Calculated properties

ZnSe (P42/mnm), -0.75% biaxial strain in the (100) plane / DFT-PBEsol / electron band mass: 0.11 m_e; vs measured: unstrained ZnSe (F-43m): electron mass = 0.13 m_e